Simulation summary

With HSE06, we obtain for LaPb2TaO6 [No. 87] (at p = 6 GPa) a volume of 15 Å³ per atom.

Calculations on CdCN2 (cadmium cyanamide) [No. 166] with rev-vdW-DF2 yield a volume of 13 Å³ per atom. Measurements on CdCN2 (R-3m) find a volume of 13.10 Å³/atom (diffraction).

Calculations on Al3GaSe6 [Cm] with PBEsol yield a volume of 27 Å³ per atom.

With MACE-MPA-0 (machine-learned potential), we obtain for Y2NiZnO6 [R-3] a volume of 11 Å³ per atom.

With SevenNet-0 (machine-learned potential), we obtain for In6S2OSe6 [No. 44] a volume of 30 Å³ per atom.

With r2SCAN, we obtain for HfTi2P4 [No. 71] a volume of 16 Å³ per atom.

Calculations on Ta6GaSi [No. 187] with r2SCAN yield a volume of 17 Å³ per atom.

Calculations on RaSrSTe [No. 8] with PBEsol yield a volume of 36 Å³ per atom.

Calculations on Rh8Ge [I4/mmm] with HSE12 yield a volume of 13 Å³ per atom.

Calculations on SrPtGe3 [I4mm] (-3% biaxial strain in the (001) plane) with PBEsol yield a volume of 20 Å³ per atom.

With r2SCAN+SOC, we obtain for LiCu3 [No. 221] a volume of 12 Å³ per atom.

Calculations on Na6H2ClF3 [Cm] with SevenNet-0 (machine-learned potential) yield a volume of 15 Å³ per atom.

With PBEsol, we obtain for Ba3SrTi4O10 [No. 139] a volume of 14 Å³ per atom.

With r2SCAN, we obtain for Cr2FeGaN [No. 123] ((001) in-plane biaxial strain of +2.4%) a volume of 12 Å³ per atom.

With PBEsol, we obtain for SnTiH6 [No. 225] a volume of 13 Å³ per atom.

Calculations on AcLaTl2Te3Se [P1] with PET-OMat-S (machine-learned potential) yield a volume of 39 Å³ per atom.

With r2SCAN, we obtain for Mg7MnO8 [No. 123] (uniaxial strain ε = -1% along [110]) a volume of 9 Å³ per atom.

Calculations on Hf2TaCo9 [No. 166] ((0001) in-plane biaxial strain of +1.5%) with PBEsol yield a volume of 12 Å³ per atom.

Calculations on Fe4ZnGaN2 [No. 187] with r2SCAN yield a volume of 11 Å³ per atom.

Calculations on BaPb3 [No. 221] with SCAN yield a volume of 33 Å³ per atom.

Calculations on Mg3HgZn4Se8 [No. 156] ((0001) in-plane biaxial strain of -1%) with r2SCAN yield a volume of 25 Å³ per atom.

With PBEsol, we obtain for IrRhGa4 [No. 123] a volume of 17 Å³ per atom.

With PBEsol, we obtain for CuZrF6 (copper(II) hexafluorozirconate) [No. 87] a volume of 16 Å³ per atom.

Calculations on Hf3RhFe2Al3 [P-62m] with r2SCAN+rVV10 yield a volume of 16 Å³ per atom.

Calculations on Mg2Hg2ZnTe5 [No. 160] (ordered R3m structure with 25% unlike-atom pairs) with PBEsol yield a volume of 33 Å³ per atom.

With PBEsol, we obtain for B2Al3N4P [No. 119] a volume of 10 Å³ per atom.

Calculations on stannite Cu2CdSiTe4 [No. 121] with PBEsol yield a volume of 27 Å³ per atom.

With r2SCAN, we obtain for MoRhCoCu [No. 216] (remark: not the ground state) a volume of 13 Å³ per atom.

With LDA, we obtain for NiAgCu2 [No. 10] a volume of 12 Å³ per atom.

Calculations on CaHOBr [No. 186] with optB88-vdW yield a volume of 17 Å³ per atom.

Calculations on Hf3ZrS2Se6 [No. 156] with MACE-MPA-0+D3(BJ) (machine-learned potential) yield a volume of 24 Å³ per atom.

With PET-OMAD-S (machine-learned potential), we obtain for Hf2V3Rh [No. 166] a volume of 16 Å³ per atom.